Crystal; Symmetry; Case; Method; Remark; Result; experiment
CoPt4; I4/mmm; -1.6% biaxial strain in the (001) plane; PBEsol; -; mean atomic volume 14.0 Å³/atom; -
intermetallic Mn4ZrFe5; P4/mmm; at 6 GPa; optB88-vdW; -; "DOS within ~0.2 eV of E_F 1.475 states/eV per atom; spin polarisation of the electronic states near the Fermi level 35.88 %; maximum atom-resolved spin moment 2.010 μ_B"; -
SnGe2STe2; P-3m1; -; MS2; -; formation enthalpy -0.14 eV per atom; -
Pb2SiO4; Pnma; -; DD-RSH-CAM; -; calculated E_g (direct) 5.265 eV; -
cobalt gallium germanide Co6Ga5Ge; Cmmm; spins ferromagnetic; LDA; doubtful: it includes the strain energy of another functional's geometry; formation enthalpy -0.30 eV per atom; -
ordered Cd0.8Mg0.2S0.8Te0.2; Imm2; -; PBEsol; -; θ_D from elastic constants 211.1 K; -
intermetallic Pt5Ga3; Pbam; -1% uniaxial strain along [001]; PET-MAD-S 1.6 (machine-learned potential); -; "E(ε) − E(0) 0.431 meV/atom; axial stress under uniaxial loading (tensile positive) -0.911 GPa"; -
In2NSb; R3m; +4.5% shear strain between [0001] and [11-20]; PBEsol; -; calculated energy band gap 0.00 eV; -
HgCN2; P21/c; -1.5% biaxial strain in the (001) plane, other dimensions held; HSE06; -; "calculated E_g (direct) 3.167 eV; median optical transition energy 7.663 eV"; -
InSnBi; Fddd; -; PET-OMat-S (machine-learned potential); -; mean atomic volume 30.6 Å³/atom; -
intermetallic TiNb2; Cmcm; +2% biaxial strain in the (100) plane; r2SCAN+SOC; -; DOS within ~0.2 eV of E_F 1.484 states/eV per atom; -
intermetallic Na2AgPd3Al4; P-4m2; -; PET-OMAD-S (machine-learned potential); doubtful: it relaxed to a cell whose proportions differ from the given one's by over 8%; formation enthalpy -0.36 eV per atom; -
intermetallic Co2Al3; I4/mmm; at 1.5 GPa; r2SCAN; -; mean atomic volume 12.0 Å³/atom; -
C30H32N2O2; P-1; -; r2SCAN+D3(BJ); doubtful: two programs disagree under rVV10; b 8.137 Å; -
intermetallic TaFe6Cd; P4/mmm; on the lattice of TaFe6Ga; PBEsol; -; "nearest-neighbor distance averaged over all atoms 2.510 Å; average distance from the Cd site to its 12 nearest neighbors 2.562 Å"; -
hafnium gold zinc carbide Hf4AuZnC2; P-6m2; -; MACE-MPA-0 (machine-learned potential); -; mean atomic volume 16.4 Å³/atom; -
thorium copper antimonide ThCu2Sb2; P-3m1; -; HSE06; -; calculated energy band gap 0.00 eV; -
InAl3As3Bi; Amm2; -; SevenNet-l3i5 (machine-learned potential); -; lowest zone-center optical phonon frequency (negative if imaginary) 39.34 1/cm; -
tin bromide SnBr2; Pnma; -3% uniaxial strain along [001]; LDA; -; calculated E_g (direct) 2.392 eV; unstrained SnBr2 (Pnma): band gap = 3.4 eV
intermetallic Ir2Ga2Sn; P-3m1; -; HSE12; -; compression modulus 180 GPa; -
intermetallic Ni2PdSn2; P3m1; +1.5% biaxial strain in the (0001) plane, other dimensions held; HSE06; -; calculated energy band gap 0.00 eV; -
La2Hf2O5Se2; I4/mmm; -; AM05; -; calculated energy band gap 1.83 eV; -
intermetallic Ir2Pt2Ni3Al7; P4/mmm; -; r2SCAN; -; mean atomic volume 13.0 Å³/atom; -
ZnC2N2S2; C2/c; -; PET-OMAD-S (machine-learned potential); -; mean atomic volume 17.4 Å³/atom; -
Mo5Ni; C2/m; -; MACE-MPA-0 (machine-learned potential); without LO-TO splitting; ω_max(Γ) 181 1/cm; -
wolframite-type ZnWO4; -; -; PBEsol; -; mean atomic volume 11.0 Å³/atom; volume = 11.07 Å³/atom (293 K, diffraction)
LaLiCdAs2; P3m1; +0.75% biaxial strain in the (0001) plane; r2SCAN; -; mean atomic volume 24.3 Å³/atom; -
molybdenum phosphide Mo2P; I4/mcm; -; r2SCAN; -; formation enthalpy -0.32 eV per atom; -
rock-salt CdTe; -; -0.8% uniaxial strain along [001]; r2SCAN; -; "density 7.105 g/cm^3; nearest-neighbor distance averaged over all atoms 3.018 Å; shortest Te nearest-neighbour distance 3.018 Å; distance from Te to its farthest first-shell neighbor 3.048 Å; average strain perpendicular to the loading direction 0.208 %"; unstrained CdTe (F-43m): density = 5.86 g/cm³ (300 K)
MnFe2Al; F-43m; -; SevenNet-0 (machine-learned potential); not the ground state; compression modulus 111 GPa; -
LiFeC2O6; R-3; -; PET-OMat-S (machine-learned potential); not the ground state; lowest zone-center optical phonon frequency (negative if imaginary) 189.7 1/cm; -
intermetallic MnFe3Ni12; P4/mmm; -; PET-OMat-S (machine-learned potential); -; mean atomic volume 11.1 Å³/atom; -